- YRhH6 [R-3m]: HSE06 calculated minimum direct energy gap 2.997 eV
- Ba3Bi2O7 [I4/mmm], biaxially strained by +1% in the (001) plane: MACE-MPA-0 (machine-learned potential) volume per atom 18.7 Å3/atom
- ordered W0.5Mo0.5Se2 [Amm2]: LDA (remark: doubtful: it includes the strain energy of another functional's geometry) heat of formation -0.60 eV/atom
- GeSe2 [I-42d], +1.6% biaxial strain in the (001) plane: rVV10 (remark: doubtful: it relaxed to a cell whose proportions differ from the given one's by over 8%) volume per atom 28.1 Å3/atom
- Si4CGe3 [P3m1]: r²SCAN volume per atom 18.5 Å3/atom
- Gd2Zn2Cu [C2/m]: HISS electronic DOS in a window of about ±0.2 eV centered on the Fermi energy 0.576 states/eV per atom, spin polarization near the Fermi level -0.14 %, largest atomic spin magnetic moment 7.292 μB
- MgAg2Mn2O6 [R-3]: PBEsol volume per atom 11.2 Å3/atom
- Rb2K2Cd2SnSi [Amm2]: HLE16 calculated minimum direct energy gap 0.762 eV
- dipalladium silicide (Pd2Si) [P63/mmc], at 15 GPa: LDA calculated band gap E_g 0.00 eV [observed: Pd2Si (P-62m) at ambient pressure: band gap 0 eV (a metal, no gap)]
- CsMg4SbAs2 [P4/mmm]: PBEsol calculated band gap E_g 0.86 eV
- triiron tetraselenide (Fe3Se4) [Fd-3m]: PBEsol (remark: not the ground state) heat of formation -0.18 eV/atom [observed: Fe3Se4 (C2/m): formation enthalpy -235 kJ/mol (give or take 0.044, at 298 K)]
- WSnS4 [Cm]: LDA (remark: doubtful: it includes the strain energy of another functional's geometry) heat of formation -0.46 eV/atom
- Ta3Ti3WIr5 [Cmm2]: PET-OMat-S (machine-learned potential) volume per atom 15.8 Å3/atom
- Sr2Ti2Sb2OF2 [I4/mmm], biaxially strained by +0.75% in the (001) plane: PET-OMat-S (machine-learned potential) min. optical phonon freq. at Γ (imag. as negative) 66.00 cm^-1
- YSc4AlN6 [P2/m]: r²SCAN volume per atom 11.6 Å3/atom
- iron disilicide (FeSi2) [Fm-3m]: r²SCAN+rVV10 volume per atom 12.7 Å3/atom [observed: FeSi2 (P4/mmm): volume 12.47 Å³/atom (diffraction)]
- pyrite-type PbO2 [Pa-3], +4.5% uniaxial strain along [001]: LDA strain energy 10.62 meV/atom, uniaxial normal stress (compression negative) 5.821 GPa
- SrLi2Au2Al2 [R-3m]: PBEsol min. optical phonon freq. at Γ (imag. as negative) 31.76 cm^-1
- Mn2MoN [P-6m2]: HSEsol net spin moment 1.45 μB per atom
- FeV2S6 [C2/m], +1% uniaxial strain along [010]: rev-vdW-DF2 calculated band gap E_g 0.00 eV
- Gd3HfO [P-4m2]: r²SCAN net spin moment 0.00 μB per atom
- K2TaAlO6 [P4/mmm], P4/mmm-type order, 33% pairs of dissimilar atoms: r²SCAN+D3(BJ)-ATM+SOC energy relative to the Fm-3m ordering 31.11 meV/atom
- Li2CaAg2As2 [R-3m], uniaxially strained by -0.75% along [0001]: r²SCAN electronic DOS in a window of about ±0.2 eV centered on the Fermi energy 0.067 states/eV per atom, strain energy 0.321 meV/atom, uniaxial normal stress (compression negative) -0.619 GPa
- Ni3AgSb2Bi [Cm]: r²SCAN lattice constant a 12.50 angstrom, b 4.108 angstrom, cell length c 5.042 angstrom, mass density 9.595 g/cm³, mean nearest-neighbour distance 2.553 angstrom, conventional unit-cell parameter β 100.1 °